Simulation summary

With r2SCAN, we obtain for WC-type zirconium monotelluride a V/N of 24.3 Å³ per atom. When it is measured, the volume is 23.68 Å³/atom (diffraction).

Calculations on a random mixed crystal of Lu2Ru0.5Sn1.5O7 (Fd-3m) with r2SCAN yield a V/N of 12.2 Å³ per atom.

Calculations on RhPBr2 (P3m1) with r²SCAN+rVV10 yield a V/N of 21.9 Å³ per atom.

With r2SCAN, we obtain for a random alloy of Mo3Ge0.75Ga0.25 (Pm-3n) a V/N of 15.0 Å³ per atom.